antimony oxybromide (SbOBr) (P4/nmm) by HSE06 (remark: doubtful: it relaxed to a cell whose proportions differ from the given one's by over 8%) => theoretical energy gap 2.51 eV
HfNbC2 (R3m) by HSE12s+SOC => theoretical energy gap 0.00 eV
BaScSiF (P4/nmm), ε_biax = +0.75% in the (100) plane by evGW0@PBEsol => theoretical energy gap 1.77 eV
CaRhCu4 (F-43m) by MS2 => theoretical energy gap 0.00 eV
BaPt2In2 (I4/mmm), at p = 3 GPa by r2SCAN => theoretical energy gap 0.00 eV
Al6P3As2Sb (P-4m2) by TM => theoretical energy gap 0.56 eV
TiPt2S3Se3 (P3m1), ε_biax = -3% in the (0001) plane by TM => theoretical energy gap 0.00 eV
ScGaAl2N4 (Pmm2), -1% biaxial strain in the (001) plane by mBEEF => theoretical energy gap 3.17 eV
Zn5S2Se2Te (R3m), -1.5% biaxial strain in the (10-10) plane by HSE06 => theoretical energy gap 1.23 eV
CrRh4 (I4/mmm) by LDA => theoretical energy gap 0.00 eV
CaPdP2O6 (R3) by HISS => theoretical energy gap 3.42 eV
SnSO (P21212), on the lattice of PbSO by HSE06 (remark: doubtful) => theoretical energy gap 0.22 eV
LaSi2TaO8 (I-4m2) by B1WC => theoretical energy gap 4.42 eV
Ga2SeTe2 (Imm2), (001)-plane biaxial strain: +3%, cell clamped out of plane by HLE17 => theoretical energy gap 1.25 eV [measured: unstrained Ga2SeTe2 (defect zincblende with ordered vacancy planes, F-43m): band gap 1.22 eV (optical transmission and reflectance)]
Ge2SeTe (Pmm2) by PBEsol => theoretical energy gap 0.00 eV
H4NF (P-43m) by SCAN0 => theoretical energy gap 10.20 eV